Task: estimate the optB88-vdW result for weissbergite (TlSbS2) [P-1].
Answer: calculated least direct gap 1.23 eV
In the lab, it shows a smallest direct gap of 1.69 eV (300 K, reflectivity).

Q: What does QSGW give for potassium red bronze (KMo3O9) (at the r2SCAN geometry)?
A: The calculated least direct gap is 1.71 eV.

Task: estimate the DFT (LDA) result for monoclinic Ag7PbP3S12 [P21/c].
Answer: calculated least direct gap 1.44 eV

Task: estimate the HSE06+D3 result for zircon-type europium(III) vanadate.
Answer: calculated least direct gap 3.60 eV

Q: What does an optimally tuned hybrid with spin-orbit coupling give for defect chalcopyrite ZnGa2S4 [I-4] (on the r2SCAN structure)?
A: The calculated least direct gap is 4.04 eV.

Q: What does r2SCAN+U+rVV10 give for lawrencite (FeCl2) [R-3m]?
A: The calculated least direct gap is 2.64 eV.

Q: What does HISS give for orthorhombic Na3VB6O13 [P212121] (at the r2SCAN geometry)?
A: The calculated least direct gap is 5.94 eV.

Task: estimate the HSE06 with spin-orbit coupling result for Nowotny–Juza lithium zinc nitride (at the r2SCAN geometry).
Answer: calculated least direct gap 1.90 eV
Experimentally, it has a band gap of 1.91 eV (at an unstated temperature).

Task: estimate the SCAN result for monoclinic Li2ZrO3 [C2/c].
Answer: calculated least direct gap 4.47 eV
When it is measured, the smallest direct gap is 5.5 eV (powder, UV-vis diffuse reflectance).

Task: estimate the DD-RSH-CAM with spin-orbit coupling result for rock-salt SrSe [Fm-3m] (on the r2SCAN+rVV10 structure).
Answer: calculated least direct gap 4.25 eV
In the lab, SrSe (Fm-3m) shows a smallest direct gap of 4.47 eV (NaCl type, single crystal, 2 K, direct gap at X point).

Q: What does B3LYP give for monoclinic Bi2CdS4 [C2/m]?
A: The calculated least direct gap is 2.78 eV.

Q: What does B3LYP give for monoclinic HgSb4S8 [C2/c] (remark: it relaxed far from the starting structure)?
A: The calculated least direct gap is 3.26 eV.

Task: estimate the vdW-DF-cx result for chalcopyrite silver selenogallate.
Answer: calculated least direct gap 0.21 eV
Measurements on it find a band gap of 1.83 eV (chalcopyrite, 300 K).

Q: What does G₀W₀@PBE give for monoclinic K3Ta2AsS11 [Cc] (at the r2SCAN geometry)?
A: The calculated least direct gap is 3.19 eV.
In experiments on it, the optical gap is 2.21 eV (powder, electronic absorption spectroscopy).

Task: estimate the PBE0 result for trigonal SrMn2As2 [P-3m1].
Answer: calculated least direct gap 2.48 eV

Q: What does hybrid DFT (HSE06) give for Sr-åkermanite (distrontium magnesium disilicate) [P-421m]?
A: The calculated least direct gap is 6.61 eV.

Q: What does B3LYP give for chalcopyrite AgFeSe2 [I-42d]?
A: The calculated least direct gap is 2.09 eV.

Task: estimate the optB88-vdW result for monoclinic Rb2Zn3(SeO3)4 [P21/c].
Answer: calculated least direct gap 4.04 eV

Task: estimate the an optimally tuned hybrid with spin-orbit coupling result for monoclinic Ga4SnSe7 [Pc] (cell and ions relaxed in r2SCAN+rVV10).
Answer: calculated least direct gap 3.07 eV
Measurements on Ga4SnSe7 (Pc) find a band gap of 2.55 eV.

Q: What does G₀W₀@PBE give for rock-salt barium monosulfide (cell and ions relaxed in r2SCAN+rVV10)?
A: The calculated least direct gap is 3.80 eV.
When it is measured, the smallest direct gap is 3.94 eV (NaCl structure, 2 K, at X).

Q: What does HSE06, corrected for spin-orbit coupling give for CsTmCdTe3 [Cmcm] (remark: 4f levels left out)?
A: The calculated least direct gap is 2.04 eV.
As measured, it has a band gap of 2.01 eV (orthorhombic).

Task: estimate the hybrid DFT (HSE06) result for monoclinic Ba2V2Te2O11 [P21/m].
Answer: calculated least direct gap 4.71 eV

Task: estimate the HSE06 with spin-orbit coupling result for α-bismuth sesquioxide (at the r2SCAN geometry).
Answer: calculated least direct gap 3.24 eV
In the lab, Bi2O3 (β, tetragonal, P-421c) shows a band gap of 2.58 eV.

Task: estimate the G₀W₀@r2SCAN result for orthorhombic Ba2BiInS5 [Cmc21] (cell and ions relaxed in r2SCAN+rVV10).
Answer: calculated least direct gap 3.05 eV